When an Y-on-Ra substitution in RaAl2Te4 (I422, tetragonal) (1 in 4) is calculated with HSE06 hybrid DFT (remark: doubtful), the net spin moment of the cell is 0.500 μB and the largest spin moment on one atom is 0.165 μB.
When Ge substituting for Al in Cu2GaAlTe4 (I-4) (1 in 4) is calculated with DFT-LDA (remark: doubtful: it includes the strain energy of another functional's geometry), the substitution energy is 1.5 eV.
As measured, Y2C (R-3m) has a work function of 2.9 eV (polycrystal, photoelectron spectroscopy). We ran r2SCAN meta-GGA on diyttrium carbide electride(10-11) (9.1 Å film) and found that its work function is 2.9 eV.
When a (10-10) film of Hf3RhPd2Al3 (about 12 Å thick (on the ordered crystal's own axes), with Pt for the outermost Pd) is calculated with DFT (PBEsol), the calculated band gap is 0.0 eV.
When Zn substituting for Mg in Mg2C3 (C2/m) (1 in 24) is calculated with DFT (PBEsol), the substitution energy is 1.5 eV.
We ran DFT (PBEsol) on a Ti-on-Sn substitution in ilmenite-type zinc metastannate (R-3, rhombohedral) (1 in 8) and found that its substitution energy is -4.1 eV.
We ran r2SCAN meta-GGA on Ta3NbCr3 (P-6m2, hexagonal) and found that its density is 12.21 g/cm³, its mean distance to the nearest neighbour is 2.589 Å, its lattice constant a is 4.865 Å, its lattice constant c is 5.252 Å, its mean distance from Ta to its 14 nearest neighbours is 2.921 Å and its mean distance from Nb to its 14 nearest neighbours is 2.985 Å.
We ran TM on a Sr-on-Ca substitution in CaMg4Au2 (P42/mnm, tetragonal) (1 in 4) and found that its density of states within about 0.4 eV of the Fermi level is 0.405 states/eV per atom.
When neutral O at an interstitial site in Ca4Pd2N (I4/mmm, tetragonal) (35-atom cell) is calculated with AM05, the density of states within about 0.4 eV of the Fermi level is 0.329 states/eV per atom.
We ran DFT-LDA on the (010) surface of Sr3InAlSi2 (Imm2) (11.9 Å film) (remark: doubtful: it includes the strain energy of another functional's geometry) and found that its surface energy is 1.0 J/m².
When a neutral Au vacancy in AuGeAs2 (I-42d, tetragonal) (32-atom cell) is calculated with BLYP, the density of states within about 0.4 eV of the Fermi level is 0.459 states/eV per atom.
We ran DFT-LDA on Cs2NaTiF6(110) (Fm-3m, cubic) (6.2 Å film) and found that its magnetic moment is 0.1 μB per atom.